DFT results

Q: What does PBEsol give for V₁₅Fe (space group Cmmm) (at 16 GPa)?
A: The DOS near E_F (about ±0.4 eV) is 1.313 states/eV per atom.

Task: estimate the rMS-RPBEl result for Zr₃MnAl₃Si₂ (space group P6̄2m).
Answer: DOS near E_F (about ±0.2 eV) 0.446 states/eV per atom

Task: estimate the MACE-MPA-0 (machine-learned potential) result for Ga₃Al₃N₄As₂ (space group P3m1).
Answer: incompressibility 116 GPa

In experiments on unstrained TaC (Fm-3m), the volume is 11.04 Å³/atom (diffraction).
Task: estimate the rSCAN result for rock-salt TaC (+1.6% biaxial strain in the (001) plane).
Answer: average volume per atom 11.4 Å^3/atom

Task: estimate the rVV10 result for C₇H₁₃ClN₂O₅ (space group P2₁/c) (+2.4% shear strain between [001] and [010]).
Answer: CBM effective mass 3.59 mₑ

Task: estimate the HSE06+D3 result for CO₂ (space group Pbcn) (at 3 GPa).
Answer: maximum distance from C to its first-shell neighbors 1.160 Å

Task: estimate the PBEsol result for InAl₄AsPSb₃ (space group P1) (P1 order with 80% unlike pairs).
Answer: formation enthalpy -0.21 eV/atom

Q: What does LDA give for HfZr₂SSe₅ (space group P3m1)?
A: The CBM effective mass is 0.47 mₑ.

Q: What does LDA+SOC give for 1T-TiSe₂?
A: The DOS near E_F (about ±0.2 eV) is 0.344 states/eV per atom and the average Fermi velocity is 3.541 10⁵ m/s.

Task: estimate the TPSS result for Cd3SSe2 (space group P3m1).
Answer: direction-averaged hole mass m_h (harmonic mean) 0.291 mₑ

Q: What does PBEsol give for CuHg2AlSe4 (space group I-42m)?
A: The formation enthalpy is -0.39 eV/atom.

Task: estimate the HSE06 result for CrP₂ (space group P6₃/mmc).
Answer: CBM effective mass 0.61 mₑ

Task: estimate the r2SCAN result for TiSn3S4Te4 (space group C2) (+0.75% biaxial strain in the (100) plane).
Answer: cell parameter a 12.87 Å, lattice constant b 7.858 Å, length of lattice vector c 7.781 Å, crystal density 5.122 g cm⁻³, ⟨d_NN⟩ 2.633 Å and shortest S–X distance (X in the first shell) 2.415 Å

Q: What does PBEsol give for Mn₂Rh₃As (space group P3̄m1)?
A: The crystal density is 9.988 g cm⁻³, the ⟨d_NN⟩ is 2.592 Å, the cell parameter a is 4.255 Å, the length of lattice vector c is 5.233 Å and the mean distance between the arsenic site and the 8 closest atoms is 2.600 Å.

Task: estimate the SG4 result for HgCd₂Te₃ (space group Imm2).
Answer: incompressibility 41 GPa

Task: estimate the PBEsol result for K₂CdSnI₆ (space group R3) (-2% biaxial strain in the (0001) plane).
Answer: direction-averaged hole mass m_h (harmonic mean) 0.617 mₑ, E_strain 2.807 meV atom⁻¹ and average in-plane stress (σ_xx + σ_yy)/2 (tensile > 0) -0.521 GPa

Task: estimate the r2SCAN result for Ge₄Si₃C (space group R3m) (-3% biaxial strain in the (11-20) plane).
Answer: average volume per atom 18.2 Å^3/atom

Q: What does PET-OMAD-S (machine-learned potential) give for AlPS2 (space group P2/c)?
A: The formation enthalpy is -0.40 eV/atom.

Q: What does HSE06 give for KBrCl₆ (space group C2/m)?
A: The computed lowest direct bandgap is 3.142 eV.

When unstrained Fe3Al (Fm-3m) is measured, the saturation moment per atom is 1.3 μB.
Q: What does LDA give for Fe₃Al (space group Fm3̄m) (+0.75% uniaxial strain along [110])?
A: The total magnetic moment per atom is 1.27 Bohr magnetons per atom.

Q: What does sX-LDA give for BiAs₂InSe₂Te₄ (space group Pm)?
A: The computed E_g is 0.31 eV.

Task: estimate the r2SCAN result for ordered Ta₀.₅Nb₀.₅Mo (space group Pmmm) (-1% biaxial strain in the (010) plane).
Answer: DOS near E_F (about ±0.2 eV) 0.657 states/eV per atom, average Fermi velocity 6.967 10⁵ m/s, E_strain 3.147 meV atom⁻¹ and average in-plane stress (σ_xx + σ_yy)/2 (tensile > 0) -3.062 GPa

Q: What does WC give for CaZrO₃ (space group Cmcm)?
A: The CBM effective mass is 0.63 mₑ.

Q: What does optPBE-vdW give for LaCuGe (space group P-6m2)?
A: The DOS near E_F (about ±0.2 eV) is 0.619 states/eV per atom and the average Fermi velocity is 2.497 10⁵ m/s.

Task: estimate the MACE-MPA-0 (machine-learned potential) result for Ta2Co3Al3 (space group P4mm).
Answer: formation enthalpy -0.26 eV/atom

Q: What does r²SCAN+D3(BJ) give for C₈H₅ClP₄ (space group P1̄)?
A: The formation enthalpy is 0.17 eV/atom.

Task: estimate the PET-OMat-S (machine-learned potential) result for LaYMn₄Si₄ (space group Cmmm).
Answer: average volume per atom 16.3 Å^3/atom

Task: estimate the rVV10 result for C₁₄H₄S₁₂ (space group P1̄) (remark: without LO-TO splitting).
Answer: highest-frequency Γ mode without LO–TO splitting 3090 cm⁻¹

Task: estimate the PBEsol result for Be₃Zn₃Se₅Te (space group P3m1) (remark: doubtful).
Answer: one-third of the trace of the high-frequency dielectric tensor 6.997 and orientationally averaged refractive index in the long-wavelength limit 2.645

Q: What does PBEsol give for Fe₃Co₄Ni₅ (space group Pmm2) (+1% biaxial strain in the (001) plane)?
A: The cell parameter a is 3.519 Å, the lattice constant b is 3.520 Å, the length of lattice vector c is 10.31 Å, the crystal density is 9.058 g cm⁻³, the ⟨d_NN⟩ is 2.448 Å and the shortest Fe–X distance (X in the first shell) is 2.439 Å.

Task: estimate the HSE06 result for Cs₂ScAgCl₆ (space group Fm3̄m).
Answer: CBM effective mass 0.57 mₑ

Task: estimate the r2SCAN result for MgNi₂ (space group Pnma) (on the lattice of MgPd2).
Answer: ⟨d_NN⟩ 2.508 Å and mean distance between the nickel site and the 12 closest atoms 2.780 Å